First-principles data

Compound & Symmetry & System & Method & Remark & Work function φ [eV] & expt. \\
\hline
InS & - & I_S center in a sheet, 1/18 substitution & DFT-PBEsol & doubtful & 4.2 & - \\
TiNiCu & I4mm, tetragonal & (110) facet, 6.5 Å thick & DFT (LDA) & - & 4.8 & - \\
fluorite-type CoSi2 & Fm-3m & (111) surface, 18.6 Å film & DFT (LDA) & - & 5.3 & CoSi2 (Fm-3m): work function = 4.4 eV (approximate mid-value of reported values) \\
CrMoCN & P3m1 & (11-20) surface, 5.6 Å film & DFT (r2SCAN) & doubtful & 4.2 & - \\
PdNiGeSi & - & thin (010)-oriented layer, ca. 12 Å thick, in the ordered crystal's own setting & DFT-PBE & - & 4.7 & - \\
LaPtGe & I41md, tetragonal & (110) facet, 4.6 Å thick & WC & - & 3.1 & - \\
TaMoCN & P3m1, trigonal & (11-20) facet, 7.3 Å thick & DFT-PBE & - & 3.9 & - \\
V2CN & P4/mmm & (110) surface, 10.3 Å film & DFT (LDA) & - & 4.6 & - \\
CoNiCu & P3m1, trigonal & (11-20) facet, 6.2 Å thick & DFT-PBEsol & - & 4.6 & - \\
Al & Fm-3m & (111) surface, 9.3 Å film & WC & - & 4.1 & work function = 4.25 eV (fcc, (111) face) \\
CoPd & R-3m, rhombohedral & (10-10) facet, 4.6 Å thick & DFT-PBEsol & - & 4.9 & - \\
α-W & - & (311) facet, 4.8 Å thick & DFT-PBE & - & 4.3 & work function = 4.5 eV (bcc, single crystal, (311) face, probe-hole field emission microscopy) \\
HfTi4N5 & Immm, orthorhombic & (001) facet, 22.9 Å thick & DFT-PBEsol & - & 3.1 & - \\
TaCo2Ag & Fm-3m, cubic & (110) facet, 6.4 Å thick & DFT-PBE & - & 4.7 & - \\
bcc V & - & (311) facet, 5.0 Å thick & DFT-PBEsol & - & 3.3 & V (bcc, Im-3m): work function = 4.09 eV (thermal work function) \\
YO & Fm-3m, cubic & (001) facet, 9.6 Å thick & DFT-PBE & - & 3.2 & - \\
Al2Cu & C2/m, monoclinic & (001) facet, 4.5 Å thick & r2SCAN+rVV10 & - & 4.4 & - \\
anatase-type SnO2 & I41/amd & (001) surface, 5.2 Å film & DFT-PBE & - & 6.3 & SnO2 (rutile, P42/mnm): work function = 4.9 eV (nominal, varies with doping and surface) \\
MgCuAl2 & Cmcm, orthorhombic & (001) facet, 14.1 Å thick & DFT-PBEsol & - & 4.3 & - \\
beta-Sn & - & (100) facet, 14.5 Å thick & PBE+SOC & - & 4.0 & work function = 4.4 eV ((100) face) \\
Ti2SiGe & C2/m, monoclinic & (010) facet, 7.3 Å thick & DFT-PBE & - & 4.0 & - \\
alpha-WP2 & - & (100) facet, 3.7 Å thick & rev-vdW-DF2 & - & 4.9 & - \\
orthorhombic NiGe & Pnma & (001) surface, 5.7 Å film & DFT-PBE & - & 4.4 & - \\
NbSe2 & P63/mmc, hexagonal & isolated sheet, 4L & DFT (LDA) & - & 5.8 & NbSe2 (P63/mmc): work function = 5.9 eV \\